{"compound": "Ga4BNP4", "space_group": "Cm", "method": "MACE-MPA-0 (machine-learned potential)", "formation enthalpy [eV atom⁻¹]": -0.3}
{"compound": "MoW2Ta3", "space_group": "Cmmm", "system": "neutral W vacancy (site 3 of 3), calculated in a cell of 36 atoms", "method": "r²SCAN", "average displacement of first-nearest-neighbor atoms away from the defect site [Å]": -0.056, "maximum displacement of a host atom from its unrelaxed position [Å]": 0.060}
{"compound": "alpha-cristobalite silicon(IV) oxide", "space_group": "P41212", "method": "HSE", "calculated minimum direct energy gap [eV]": 7.424, "experimental value": "SiO2 (P42/mnm): optical gap = 8.75 eV (single crystal, 290 K, optical absorption threshold)"}
{"compound": "In3Ag2", "space_group": "P4/mbm", "system": "(100) surface plane, thickness t = 3.7 Å", "method": "vdW-DF-cx", "remark": "doubtful", "electron work function [eV]": 3.8}
{"compound": "Ga5Mg", "space_group": "R32", "system": "neutral Mg vacancy, Ga-rich case, periodic cell with 24 atoms", "method": "GGA-PBEsol", "formation enthalpy [eV]": 0.5}
{"compound": "Hf6NO", "space_group": "R-3", "method": "GGA-PBEsol", "formation enthalpy [eV atom⁻¹]": -1.2}
{"compound": "Cs2PdAuO4", "space_group": "Amm2", "system": "(010) surface, 5.2 Å film", "method": "r2SCAN+D3(BJ)", "surface formation energy [J/m^2]": 0.2}
{"compound": "AgCoTi4", "space_group": "P4/mmm", "method": "r²SCAN", "lattice parameter along the a axis [Å]": 2.967, "lattice constant c [Å]": 10.74, "density ρ [g/cm^3]": 6.292, "mean nearest-neighbour (NN) spacing [Å]": 2.709, "shortest nearest-neighbor distance [Å]": 2.583}
{"compound": "CuPdHf2", "space_group": "P4/mmm", "method": "GGA-PBEsol", "D(E) averaged from about 0.4 eV below to about 0.4 eV above E_F [states/eV per atom]": 0.896}
{"compound": "Pb2SSe", "space_group": "P4/nmm", "system": "(100) surface, 13.0 Å film", "method": "TASK", "ionization potential (IP) [eV]": 4.6}
{"compound": "MnSr2S2F2", "space_group": "P-4m2", "method": "PBEsol+DMFT", "largest paramagnetic-state d-shell local moment at long times [μB]": 4.697, "maximum equal-time d-shell moment [μB]": 4.730}
{"compound": "HgSn2MgTe4", "space_group": "P2/m", "system": "neutral Hg vacancy, relative to the pure elements, supercell of 32 atoms", "method": "HSE", "remark": "doubtful: it includes the strain energy of another functional's geometry", "formation enthalpy [eV]": 0.1}
{"compound": "Fe4HfGe2", "space_group": "P42/mnm", "method": "GGA-PBEsol", "softest optical mode frequency at q = 0 (negative if unstable) [1/cm]": 79.18}
{"compound": "IrRb2CsO4", "space_group": "I-4m2", "system": "N substitutional on O, 1-in-16 replacement", "method": "GGA-PBEsol", "remark": "doubtful", "calculated largest energy gap near the Fermi level [eV]": 0.441}
{"compound": "NiPo", "space_group": "P63/mmc", "system": "(10-10) surface, 3.6 Å film", "method": "r²SCAN", "electron work function [eV]": 4.1}
{"compound": "Sn4GeSe10", "space_group": "C2/m", "method": "HSE06+D3", "volume [Å³/atom]": 26}
{"compound": "Mo3PbO8", "space_group": "Immm", "method": "r²SCAN", "mean nearest-neighbour (NN) distance of molybdenum for a coordination number of 6 [Å]": 2.018}
{"compound": "La5Se4S", "space_group": "I4/mmm", "system": "(110) surface plane, thickness t = 9.0 Å", "method": "r²SCAN", "surface formation energy [J/m^2]": 0.5}
{"compound": "SrVO3", "space_group": "P21/m", "system": "Sb substituting for V, 1 in 6", "method": "HSE", "remark": "doubtful", "calculated largest energy gap near the Fermi level [eV]": 1.536}
{"compound": "Ga4P3Sb", "space_group": "R3m", "system": "neutral Ga-on-P antisite (site 2 of 3), 32-atom cell", "method": "HSE", "remark": "doubtful: the moment doesn't fit the electron count, so bands are partly filled on this k-mesh", "calculated largest energy gap near the Fermi level [eV]": 0.343, "calculated highest occupied to lowest unoccupied eigenvalue gap [eV]": 0.000, "total spin magnetic moment of the cell [μB]": 0.504, "maximum site-projected spin moment [μB]": 0.066}
{"compound": "M-type yttrium orthotantalate", "system": "C substitutional on O (3-fold site), x_C = 6.25%", "method": "HSEsol", "calculated largest energy gap near the Fermi level [eV]": 2.451, "calculated highest occupied to lowest unoccupied eigenvalue gap [eV]": 2.451, "total spin magnetic moment of the cell [μB]": 2, "maximum site-projected spin moment [μB]": 1.051, "experimental value": "undoped YTaO4 (C2/c): band gap = 5.0 eV (transmittance)"}
{"compound": "Cd2RaSb2", "space_group": "P-3m1", "system": "(11-20) surface plane, thickness t = 12.0 Å", "method": "HSE", "mean nearest-neighbour (NN) spacing [Å]": 3.004, "geometric slab thickness excluding atomic radii [Å]": 9.991, "shortest nearest-neighbor distance [Å]": 2.829}
{"compound": "AlLuHF5", "space_group": "I4mm", "method": "PBEsol+D3(BJ)", "m_h* (harmonic average over directions) [m₀]": 7.468}
{"compound": "D019 Ir3W", "system": "Rh substitutional on W, 1-in-6 replacement", "method": "PET-OMAD-S (machine-learned potential)", "substitutional energy [eV]": 1.7}